crystal, space group, case, theory, computed Eg^dir [eV], lab value
wurtzite AlP(101̄0) surface, -, 10.0 Å thick film, HSE06@PBE, 2.743, bulk AlP (F-43m): smallest direct gap 3.62 eV
tetragonal Hg₅Se₄Te(1 0 0) surface, I4̄m2, 8.8 Å thick film, HSE06, 1.160, -
GaP, -, "film with its surfaces parallel to the (112̄0) planes, approximately 8 Å thick, with As on the outermost P sites", PBE+D3, 1.934, -
tetragonal SrCu₂S₂(1 0 1) surface, I4/mmm, 10.7 Å thick film, r2SCAN0, 2.642, -
tetragonal ZnSe, P4/nmm, -, PBE+D3(BJ), 1.537, "ZnSe (zincblende, F-43m): band gap 2.7 eV (298 K)"
HfSiO4, I41/amd, "(110) surface, 9.3 Å film", revPBE, 4.608, -
orthorhombic Zn₃SSe₂, Cmc2₁, -, LDA, 1.431, -
Pb2SeTe, P-1, "(001) surface, 7.3 Å film", HSE06@PBE, 0.758, "bulk PbSe0.5Te0.5 (alloy, Fm-3m): band gap 0.3 eV (300 K, optical gap)"